First-principles data

V₅O₁₂ in C2; r2SCAN+U; density 2.87 g/cm³; energy above competing phases 29 meV/atom
RbBaSbO4 in P212121; DFT (r2SCAN); volume 19.3 Å³/atom
WNbY₅O₁₂ in C2; DFT (r2SCAN); density 5.99 g/cm³; energy above competing phases 22 meV/atom; cohesive energy 7.13 eV/atom
gold in R3̄m; r2SCAN+rVV10; energy of formation 0.07 eV/atom
(111) IrYB₂ surface in Amm2; DFT (r2SCAN); surface energy 1.18 J/m2
(213̄1) MnTaGe surface in P6̄2m; DFT (r2SCAN); surface energy 2.13 J/m2
Ni2B in Fm-3m, (111) surface, no spin; DFT (r2SCAN); surface energy 2.00 J/m2
(213̄0) lanthanum digermanide surface in P6/mmm; r2SCAN+rVV10; work function 3.83 eV
BiSbO₂F₂ in Pnma; r2SCAN+rVV10; calculated band gap 3.55 eV
SnBa₈O₆ in Amm2; DFT (r2SCAN); net moment 0.00 μB/atom
(100) PdSbTe surface in P2₁3; RPBE; adsorption energy of H by RPBE 0.36 eV; adsorption energy of S by RPBE 0.49 eV; adsorption energy of H less that of S by RPBE -0.13 eV
Ga₅Be₂P₅Se₂ in Pmn2₁; derived from a search for surface states (r2SCAN) (remark: may differ on a face or cut of like energy); share of the crystal's semilocal gap that the face keeps 98 %
tungsten trioxide in Cc; DFT (r2SCAN); volume 16.9 Å³/atom; vs experimental value: WO3 (P21/c): volume = 13.22 Å³/atom (diffraction)
InAuS₂ in P4₂/m; HSE06+D3; calculated least direct gap 4.03 eV; calculated band gap with spin-orbit coupling 3.60 eV; density 5.85 g/cm³; energy above competing phases 126 meV/atom
RuGe₂ in C2/m, H interstitial defect (Hᵢ); DFT (r2SCAN) (remark: in a cell of 18 atoms); binding energy of one added H atom -0.91 eV; volume that one added H atom takes up 4.9 Å³
(001) BiSn₂In surface in Pmmn; r2SCAN+rVV10; surface energy 0.52 J/m2
Ni20Zn3B6 in Fm-3m, (100) surface, no spin; DFT (r2SCAN); surface energy 2.52 J/m2
CuY₈Sr₃F₃₂ in Cm, compare: mixture; DFT (LDA); calculated band gap in LDA 1.13 eV
OsTi₈Si₁₅O₄₈ in P1; r2SCANh; volume 11.7 Å³/atom
AlZn₆Mg₈CuTe₁₆ in I4̄2m; DFT (r2SCAN); bulk modulus 43 GPa
IrBa₂NaO₆ in Fm3̄m; DFT (r2SCAN); bulk modulus 93 GPa
Sc3Mn4Fe14In4Sn14 in Amm2; DFT (r2SCAN); bulk modulus 98 GPa
SrO in P63/mmc; hybrid DFT (HSE06); calculated band gap 4.95 eV; vs experimental value: SrO (Fm-3m): band gap = 5.8 eV
(110) Ir₂PdO₆ surface in P4₂/mnm; DFT (r2SCAN); work function 6.48 eV
(112̄) Se₃S surface in C2; r2SCAN+rVV10; surface energy 0.22 J/m2
(112) AlMg₈Si₇As₁₆ surface in P4̄, slab: large; the study of adsorption in BEEF-vdW (on RPBE's structures); spread of the adsorption energy of Cl over BEEF-vdW's ensemble 0.37 eV
Pt₄Ti₄Ge₃Sb in P4̄3m; DFT (r2SCAN); calculated band gap 0.00 eV
B₃₇N₃₅ in Cm; DFT (r2SCAN); calculated band gap 1.63 eV
RbLiAl8V2O18 in P-3m1; hybrid DFT (HSE06); calculated band gap 4.66 eV
(113̄) VTiLa₂O₆ surface in P2₁/c; r2SCAN+U; surface energy 1.29 J/m2
Cs3O in P63/mcm; r2SCAN+D3; net moment 0.00 μB/atom
half-Heusler NbCoSb in F-43m; DFT (r2SCAN); density 8.64 g/cm³; energy above competing phases 159 meV/atom; cohesive energy 4.76 eV/atom; states at Fermi level 1.14 per eV per atom; vs experimental value: density = 8.853 g/cm³ (half-Heusler, polycrystal, from lattice constant, hot pressed at 1000 C, X-ray density)